{"formula": "Nb6AlSiC4", "sg": "P-6m2", "xc": "GGA-PBEsol", "ΔEf [eV per atom]": -0.6}
{"formula": "ordered Hf0.5Zr0.5Si0.75Ge0.25", "sg": "#6", "xc": "GGA-PBEsol", "volume per atom [A^3/atom]": 17}
{"formula": "HfNiSi4", "sg": "#38", "case": "4 GPa", "xc": "MS2", "density of states within about 0.2 eV of the Fermi energy [states/eV per atom]": 0.486}
{"formula": "MoCrSb4", "sg": "#10", "xc": "r2SCAN meta-GGA", "remark": "doubtful: it includes the strain energy of another functional's geometry", "ΔEf [eV per atom]": 0.1}
{"formula": "MgNiFe4O8", "sg": "#160", "xc": "SCAN", "net magnetic moment μ [μB/atom]": 0.9, "lab value": "MgNiFe4O8 (alloy, Fd-3m): saturation moment per atom = 0.2132 μB (nanostructure, 5 K, SQUID saturation magnetization)"}
{"formula": "RhNiAuZn", "sg": "#216", "xc": "GGA-PBEsol", "net magnetic moment μ [μB/atom]": 0.2}
{"formula": "beta-tin Si", "sg": "I41/amd", "case": "+2% biaxial strain in the (001) plane, other dimensions held", "xc": "GFN1-xTB (tight binding)", "remark": "without LO-TO splitting", "highest-frequency Γ mode without LO–TO splitting [cm-1]": 255, "lab value": "unstrained Si (diamond cubic, Fd-3m): highest zone-centre phonon = 520 cm⁻¹ (single crystal, micro-Raman)"}
{"formula": "2H-tungsten diselenide", "case": "(0001)-plane biaxial strain: -2.25%", "xc": "r2SCAN+rVV10", "volume per atom [A^3/atom]": 20, "lab value": "unstrained WSe2 (P63/mmc): volume = 20.26 Å³/atom (diffraction)"}
{"formula": "AlTa2C3", "sg": "#63", "xc": "r2SCAN+rVV10", "remark": "doubtful: it includes the strain energy of another functional's geometry", "ΔEf [eV per atom]": -0.5}
{"formula": "CuPt-ordered In0.5Ga0.5As", "xc": "PET-OMAD-S (machine-learned potential)", "min. optical phonon freq. at Γ (imag. as negative) [cm-1]": 43.17}
{"formula": "Co3NiGeSi3", "sg": "#146", "case": "(0001)-plane biaxial strain: +2%", "xc": "PET-OMat-S (machine-learned potential)", "E_strained − E_unstrained [meV/atom]": 9.214, "average of the two in-plane principal stresses (tension taken as positive) [GPa]": 6.295}
{"formula": "ordered Ga0.75Al0.25N", "sg": "#156", "case": "-1% uniaxial strain parallel to [0001]", "xc": "HSE06@PBE", "calculated Eg [eV]": 3.5, "lab value": "Ga0.75Al0.25N (alloy): optical gap = 4.2 eV (film, nanostructure, 10 K, approximate absorption edge, waveguide layer in GaN quantum dot heterostructure, photoluminescence excitation)"}
{"formula": "MnFePtCo", "sg": "#99", "case": "-4.5% uniaxial strain parallel to [001]", "xc": "CHGNet 0.3.0 (machine-learned potential)", "E_strained − E_unstrained [meV/atom]": 3.434, "σ_uniaxial (tensile > 0) [GPa]": -1.504}
{"formula": "Mn4PtNi5", "sg": "P4/mmm", "xc": "GGA-PBE", "ΔEf [eV per atom]": -0.1}
{"formula": "NaMnH3", "sg": "Pm-3m", "case": "+1.5% biaxial strain in the (111) plane", "xc": "GGA-PBEsol", "remark": "not the ground state", "net magnetic moment μ [μB/atom]": 0.0}
{"formula": "Sr3SnTi2O9", "sg": "#164", "xc": "MACE-MPA-0 (machine-learned potential)", "modulus of rigidity (Hill average) [GPa]": 95.81, "E_VRH [GPa]": 239.9, "c11 [GPa]": 288.6, "c12 [GPa]": 98.62, "c13 [GPa]": 98.38, "c33 [GPa]": 282.6}
{"formula": "InGa2PBi2", "sg": "#119", "xc": "PET-MAD-S 1.6 (machine-learned potential)", "volume per atom [A^3/atom]": 30}
{"formula": "vacancy-ordered double perovskite caesium hafnium iodide", "xc": "GGA-PBE", "calculated Eg [eV]": 2.2}
{"formula": "CoCu2", "sg": "#164", "case": "4 GPa", "xc": "GGA-PBEsol", "density of states within about 0.2 eV of the Fermi energy [states/eV per atom]": 0.774, "Fermi-surface average of vF [10⁵ m/s]": 3.947, "spin polarisation near the Fermi level [%]": -57.63, "maximum spin magnetic moment on a single atom [μ_B]": 1.588}
{"formula": "titania", "sg": "#152", "case": "-0.5% uniaxial strain parallel to [11-20]", "xc": "GFN1-xTB (tight binding)", "calculated Eg [eV]": 3.1, "lab value": "unstrained TiO2 (phase not stated): band gap = 3.0 eV (bulk)"}
{"formula": "CuGaSSe", "sg": "Cc", "xc": "HSE06 hybrid DFT", "calculated Eg [eV]": 1.7, "lab value": "CuGaSSe (I-42d): band gap = 2.08 eV (experimental value quoted from Samanta)"}
{"formula": "Ba3ZrNb2O9", "sg": "#123", "xc": "r2SCAN+rVV10", "density of states within about 0.4 eV of the Fermi energy [states/eV per atom]": 0.180}
{"formula": "PbSnSTe", "sg": "#59", "case": "uniaxial ε_[001] = +2.4%, ε⊥ = 0", "xc": "GGA-PBE", "min. optical phonon freq. at Γ (imag. as negative) [cm-1]": -56.44}
{"formula": "Na2Mn3VO8", "sg": "R-3m", "xc": "PET-OMat-S (machine-learned potential)", "volume per atom [A^3/atom]": 12}
{"formula": "fluorite magnesium fluoride", "xc": "GGA-PBE", "min. optical phonon freq. at Γ (imag. as negative) [cm-1]": 221.5}
{"formula": "Al3PAs2", "sg": "#119", "case": "keeping the Ga3PAs2 lattice", "xc": "DFT-LDA", "c33 [GPa]": 123.9, "c44 [GPa]": 56.43, "Poisson's ratio from the Hill-averaged bulk and shear moduli": 0.289, "polycrystalline longitudinal sound velocity [km/s]": 6.506, "transverse sound velocity vt of the polycrystalline aggregate [km/s]": 3.546, "Debye temperature ΘD from the average sound velocity [K]": 425.3}
{"formula": "Sn2SiGeS8", "sg": "Pmmm", "xc": "SevenNet-0 (machine-learned potential)", "remark": "doubtful: it relaxed to a cell whose proportions differ from the given one's by over 8%", "ΔEf [eV per atom]": -0.2}
{"formula": "ordered PtGe0.5Si0.5", "sg": "#26", "case": "(001)-plane biaxial strain: +1.5%", "xc": "GGA-PBE", "cell length a [Å]": 3.742, "b [Å]": 6.206, "unit-cell edge length c [Å]": 5.657, "mass per unit volume [g/cm^3]": 12.41, "avg. NN distance rNN [Å]": 2.456, "shortest center-to-vertex distance in the Pt coordination polyhedron [Å]": 2.405}
{"formula": "LuGaO3", "sg": "#194", "case": "(0001)-plane biaxial strain: +0.5%", "xc": "GGA-PBEsol", "cell length a [Å]": 3.435, "unit-cell edge length c [Å]": 11.50, "mass per unit volume [g/cm^3]": 8.275, "avg. NN distance rNN [Å]": 1.979, "shortest center-to-vertex distance in the O coordination polyhedron [Å]": 1.901, "largest O–ligand distance in the first coordination shell [Å]": 1.983, "lab value": "unstrained LuGaO3 (phase not stated): density = 8.8 g/cm³"}
{"formula": "FeCo3", "sg": "#65", "xc": "GGA-PBE", "density of states within about 0.2 eV of the Fermi energy [states/eV per atom]": 0.986, "Fermi-surface average of vF [10⁵ m/s]": 3.103, "spin polarisation near the Fermi level [%]": -66.01, "maximum spin magnetic moment on a single atom [μ_B]": 2.487}
{"formula": "ordered Sn0.125Ge0.25Si0.625", "sg": "#156", "case": "2 GPa", "xc": "GFN1-xTB (tight binding)", "volume per atom [A^3/atom]": 23}
{"formula": "Ge6SeTe5", "sg": "#8", "case": "(001)-plane biaxial strain: +2%", "xc": "DFT-LDA", "E_strained − E_unstrained [meV/atom]": 4.551, "average of the two in-plane principal stresses (tension taken as positive) [GPa]": 1.377}